Ge₂SiC (11-20) (P3m1), 5.2 Å thick layer; PBE (remark: doubtful); WF 4.83 eV
Sb, (0001)-oriented slab, approx. thickness 15 Å, Bi instead of the outermost Sb; LDA; WF 4.00 eV
FeMoSi2 (P21), (100) surface, 13.9 Å film; r2SCAN+rVV10 (remark: doubtful); WF 3.94 eV
ZrSnSe4 (P2/m), sheet, 2 layers; PBE+D3(BJ); WF 5.84 eV
CrTiC₂ (11-20) (R-3m), 8.8 Å thick layer; PBEsol (remark: doubtful); WF 4.46 eV
VBiN₂F₂ (010) (Cmmm), 15.1 Å thick layer; LDA; WF 4.98 eV
osbornite (TiN), (001) surface plane, 14.9 Å thick layer; rev-vdW-DF2; WF 3.18 eV [observed: TiN (Fm-3m): work function = 4.7 eV]
SrB₆ (110) (Pm-3m), 11.8 Å thick layer; SCAN; WF 4.92 eV [observed: SrB6 (Pm-3m): work function = 2.67 eV (thermionic emitter)]
TiZrSi₂ (100) (Pmn2₁), 9.3 Å thick layer; RPBE; WF 3.55 eV
CoFe₂Mn₂ (100) (C2/m), 11.5 Å thick layer; RPBE; WF 3.51 eV
Al₂YN₃ (100) (P2₁/m), 5.6 Å thick layer; PBEsol; WF 3.00 eV
L12 PtAu3 (Pm-3m), (111) surface, 7.0 Å film; PBEsol; WF 5.57 eV
Co₂BeSi (110) (Fm-3m), 5.6 Å thick layer; LDA; WF 5.33 eV
Co₂MoB₄, (001)-oriented slab, slab thickness of about 12 Å; PBEsol; WF 5.15 eV
WGeSi (110) (I4mm), 7.0 Å thick layer; PBE; WF 4.36 eV
SnHfS₂Se₂ (P2/m), freestanding sheet, 2 ML; PBE+D3(BJ); WF 5.92 eV
zinc-blende BiGa (110), 11.2 Å thick layer; PBEsol; WF 4.07 eV
V₂Nb₃TaC₆ (100) (C2/m), 9.2 Å thick layer; LDA; WF 4.29 eV
GaInSe₂ (110) (P4/mmm), 5.7 Å thick layer; PBE; WF 4.40 eV
IrSi (001) (P2₁3), 9.5 Å thick layer; PBEsol; WF 4.77 eV [observed: IrSi (Pnma): work function = 5.08 eV (photoemission in UHV)]
Al (Fm-3m), (001) surface, 4.0 Å film; optB88-vdW; WF 4.58 eV [observed: work function = 4.41 eV (fcc, (001) face)]
NiPdCo (110) (I4mm), 9.2 Å thick layer; PBEsol; WF 4.95 eV
ZrLu₂Ba (11-20) (P-6m2), 3.5 Å thick layer; PBEsol; WF 2.65 eV
ZrTiSi4 (C2/m), (001) surface, 14.4 Å film; PBEsol; WF 4.23 eV